First-principles data

compound	space group	system	method	remark	result	measured
Y2Mo4O15	P21/c	on the r2SCAN structure	DD-RSH-CAM with spin-orbit coupling	-	calculated band gap 6.62 eV	band gap 3.5 eV (monoclinic, powder, UV-vis diffuse reflectance)
tetragonal lanthanum oxytelluride	I4/mmm, #139	geometry: r2SCAN	PBE0	-	calculated band gap 3.45 eV	-
pyrophanite (MnTiO3)	R-3	-	vdW-DF3-opt2	-	lattice constant a 5.101 Å; lattice constant c 14.157 Å	a = 5.155, c = 14.18 Å (pyrophanite, ilmenite type, 298 K, X-ray diffraction)
orthorhombic germanium(II) sulfide	Pnma, #62	-	r2SCAN+D3	D3 may have made this false	volume 21.6 Å³ per atom	volume 20.48 Å³/atom (diffraction)
monoclinic BaGa2Ge2O8	P2_1/c, #14	at the r2SCAN+rVV10 geometry	DFT-r2SCAN	of the electrons alone, at long wavelengths	refractive index 1.71; birefringence 0.0232	-
monoclinic cobalt diphosphide	P2_1/c, #14	-	DFT-r2SCAN	-	calculated band gap 0.56 eV	band gap 0.34 eV (powder, temperature dependence of resistivity)
rhombohedral Sr3Cr2O8	R-3m, #166	-	r2SCAN+D3	-	calculated band gap 0.00 eV	-
copper	-	-	AM05	-	isotropic shear modulus 60.9 GPa; isotropic Young's modulus 163 GPa; isotropic Poisson's ratio 0.337; elastic constant C11 208 GPa; elastic constant C12 146 GPa; elastic constant C13 146 GPa	shear modulus 46 GPa (99.90% pure), Young's modulus 130 GPa (fcc, 298 K), Poisson's ratio 0.33 (polycrystal, cast), C11 168.4 GPa (cubic, single crystal, 298 K), C12 121 GPa (fcc, single crystal)
trigonal barium nickel tantalate	P-3m1, #164	-	HSE06+D3	-	lattice constant a 5.701 Å; lattice constant c 7.017 Å	a = 5.755, c = 7.075 Å (diffraction)
hexagonal Sc2Al	P6_3/mmc, #194	-	revPBE+D3	-	magnetic moment 0.00 μB per atom	-
α-VIr	Cmmm, #65	-	PBE+D3	-	lattice constant a 5.763 Å; lattice constant b 6.681 Å; lattice constant c 2.783 Å	a = 5.791, b = 6.756, c = 2.796 Å (diffraction, on the paper's own axes)
Cs2CuNbSe4	Fddd	-	HSE06+D3	-	volume 31.4 Å³ per atom	volume 33.39 Å³/atom (293 K, diffraction)